First-principles data

Crystal	Space group	System	Functional	Remark	Result	experiment
molybdenum borocarbide (Mo<sub>2</sub>BC)	Cmcm, orthorhombic	-	optB86b-vdW	-	energy of formation -0.31 eV per atom	-
wurtzite gallium(III) nitride	P6<sub>3</sub>mc, hexagonal	-	BLYP	-	isotropic shear modulus 105 GPa; isotropic Young's modulus 257 GPa; isotropic Poisson's ratio 0.226; elastic constant C11 309 GPa; elastic constant C12 95.9 GPa; elastic constant C13 64.5 GPa	shear modulus 118 GPa, Young's modulus 290 GPa, Poisson's ratio 0.183 (298 K), C11 374 GPa (wurtzite), C12 145 GPa (wurtzite), C13 110 GPa (wurtzite, 298 K)
cesium iodate (CsIO<sub>3</sub>)	R3m, rhombohedral	-	DFT (r2SCAN)	-	cohesive energy 3.12 eV per atom	-
AlB2-type manganese diboride	-	-	AM05	-	volume 7.4 Å³ per atom	volume 7.92 Å³/atom (diffraction)
lanthanum oxybromide (LaOBr)	P4/nmm, tetragonal	geometry optimized with r2SCAN	r2SCANh	-	calculated band gap 5.17 eV	band gap 5.35 eV (powder, diffuse reflectance)
In<sub>4</sub>(P<sub>2</sub>S<sub>6</sub>)<sub>3</sub>	P2<sub>1</sub>/c, monoclinic	-	r2SCAN+D3	-	calculated band gap 1.97 eV	-
BaSO4	Pnma	-	B3LYP	-	volume 15.2 Å³ per atom	volume 14.45 Å³/atom (diffraction)
RbAuI<sub>3</sub>	C2/m, monoclinic	using the r2SCAN-rVV10 relaxed structure	G0W0 from HSE06	-	calculated band gap 1.23 eV	band gap 1.11 eV (distorted double perovskite, monoclinic, powder absorption spectroscopy)
KSb	P2<sub>1</sub>/c, monoclinic	-	LAK	-	lattice constant a 7.341 Å; lattice constant b 7.032 Å; lattice constant c 13.629 Å; cell angle β 115.79 degrees	a = 7.156, b = 6.917, c = 13.355 Å (diffraction, on the paper's own axes)
antifluorite disodium oxide	-	-	r2SCAN0	-	energy of formation -1.33 eV per atom	formation enthalpy -99.4 kcal/mol, or -1.44 eV/atom (anti-fluorite, 298 K)
Na2Ti3O7	P21/m	on the r2SCAN structure	RPA	from hcp Ti	energy of formation -2.94 eV per atom	formation enthalpy -3481.9 kJ/mol (monoclinic, 298 K)
NaV<sub>2</sub>O<sub>5</sub>	Pmmn, orthorhombic	-	r2SCAN+D3	-	volume 11.8 Å³ per atom	volume 12.25 Å³/atom (295 K, diffraction)
zinc antimonate (ZnSb<sub>2</sub>O<sub>6</sub>)	P4<sub>2</sub>/mnm, tetragonal	-	HSE06+D3	-	lattice constant a 4.646 Å; lattice constant c 9.226 Å	a = 4.67, c = 9.26 Å (trirutile)
strontium thiogallate (SrGa<sub>2</sub>S<sub>4</sub>)	Fddd, orthorhombic	-	PBE0	-	calculated band gap 4.71 eV	band gap 4.4 eV (orthorhombic)
tetragonal potassium azide	-	-	r2SCAN0	-	lattice constant a 6.079 Å; lattice constant c 7.007 Å	a = 6.106, c = 7.07 Å
KAg<sub>2</sub>SbS<sub>3</sub>	P-1, triclinic	-	rVV10	-	energy of formation -0.48 eV per atom	-
alpha-arsenic tritelluride	C2/m, monoclinic	-	SCAN	-	lattice constant a 14.783 Å; lattice constant b 4.028 Å; lattice constant c 9.980 Å; cell angle β 94.92 degrees	a = 14.4 Å (300 K, on the paper's own axes)
tetragonal platinum monosulfide	-	-	r2SCAN+rVV10	-	volume 18.4 Å³ per atom	volume 18.36 Å³/atom (diffraction)
δ-molybdenum mononitride	P6<sub>3</sub>mc, hexagonal	-	r2SCAN0	-	calculated band gap 0.00 eV	band gap 0 eV (a metal, no gap)
LiGaO2	Pna21	-	HSE06+D3	-	static permittivity 6.4	static permittivity 8.5 (for longitudinal-wave transducer element)
YbFe<sub>2</sub>O<sub>4</sub>	R-3m, rhombohedral	-	r2SCAN+rVV10	-	lattice constant a 3.428 Å; lattice constant c 24.893 Å	a = 3.455 Å (YbFe2O4 type, single crystal, X-ray diffraction)
CaCl2-type calcium bromide	-	-	PBE+D3	-	lattice constant a 6.475 Å; lattice constant b 6.888 Å; lattice constant c 4.300 Å	a = 6.584, b = 6.871, c = 4.342 Å (diffraction, on the paper's own axes)
Na<sub>2</sub>ZnGe<sub>2</sub>S<sub>6</sub>	Cc, monoclinic	-	OFR2	-	lattice constant a 7.214 Å; lattice constant b 12.284 Å; lattice constant c 11.401 Å; cell angle β 100.19 degrees	-
Ba<sub>2</sub>InSbSe<sub>5</sub>	Cmc2<sub>1</sub>, orthorhombic	-	DFT (PBEsol)	-	lattice constant a 4.278 Å; lattice constant b 18.879 Å; lattice constant c 13.004 Å	a = 4.305, b = 18.968, c = 13.034 Å (153 K, X-ray diffraction, on the paper's own axes)